According to r²SCAN0, LiYF4 in P4/nbm has a computed least direct gap of 11.01 eV, a density of 4.12 g/cm³ and an energy above competing phases of 18 meV/atom. Experimentally, LiYF4 (scheelite, I41/a) has a band gap of 10.3 eV (single crystal). Experimentally, LiYF4 (I41/a) has a density of 3.995 g/cm³ (single crystal).
At the r²SCAN+rVV10 level, N3S3Cl3 in P21/m, monoclinic shows a computed least direct gap of 2.53 eV.
At the HSE06 level, Li3BO3 (lithium orthoborate) in P2/c, monoclinic shows a computed least direct gap of 7.56 eV.
At the r²SCAN+U level, Cs2MnCl5 in P4/mmm, tetragonal shows a computed least direct gap of 1.27 eV.
According to HSE06, CsSrI3 (cesium strontium iodide) in Cmcm, orthorhombic has a computed least direct gap of 4.90 eV.
According to HSE06, ArTl2PdF6 in I4/mmm has a computed least direct gap of 3.32 eV.
At the r²SCAN+rVV10 level, La2Mn2O3Se2 in I4/mmm, tetragonal shows a computed least direct gap of 1.67 eV.
According to HSE06, CaAu2F12 in P-4m2, tetragonal has a computed least direct gap of 3.79 eV.
According to HSE06, NaFeF3 in Cmcm has a computed least direct gap of 4.07 eV.
At the r2SCAN level, AgAsO3 in C2/m, monoclinic shows a computed least direct gap of 0.79 eV.
At the r²SCAN+U level, CsFeO2 in P212121, orthorhombic shows a computed least direct gap of 3.69 eV.
At the HSEsol level, LiMoO2 in P-1, triclinic shows a computed least direct gap of 1.96 eV and a density of 6.30 g/cm³.
At the r2SCAN level, ScVO4 (scandium vanadate) in P3112, trigonal shows a computed least direct gap of 3.16 eV. In the lab, ScVO4 (I41/amd) shows an optical gap of 3.49 eV (77 K, lowest band of the luminescence excitation spectrum).
At the HSE06 level, CsCuO in Cmcm, orthorhombic shows a computed least direct gap of 2.45 eV, a density of 4.35 g/cm³ and an energy above competing phases of -59 meV/atom.
At the r2SCAN level, CsZnAsSe4 in I222, orthorhombic shows a computed least direct gap of 1.77 eV.
According to r²SCAN+rVV10, LiVO3 in C2/c has a computed least direct gap of 2.75 eV. Measurements on LiVO3 (C2/c) find a band gap of 3.1 eV (powder, 295 K, diffuse reflectance).
According to HSE06, Sr3Ga2P4 in C2/c, monoclinic has a computed least direct gap of 1.85 eV.
At the HSE06 level, Ti3Rh2IrAs3 in P3m1, trigonal shows a computed least direct gap of 2.03 eV.
At the r²SCAN+U+rVV10 level, Rb2FeCl4 in Fmmm, orthorhombic shows a computed least direct gap of 3.01 eV.
At the HSE06 level, Li14Si3O13 in C2, monoclinic shows a computed least direct gap of 6.61 eV.
According to HSE06, La4C3 in I-43d, cubic has a computed least direct gap of 0.87 eV.
According to HSE06, YInF6 in P-1, triclinic has a computed least direct gap of 7.01 eV.
At the HSE06 level, MoSeBr3 in C2/m, monoclinic shows a computed least direct gap of 1.44 eV.
According to PBE0, HeSiO2 in P-4m2, tetragonal has a computed least direct gap of 8.69 eV, a density of 1.68 g/cm³ and an energy above competing phases of 202 meV/atom.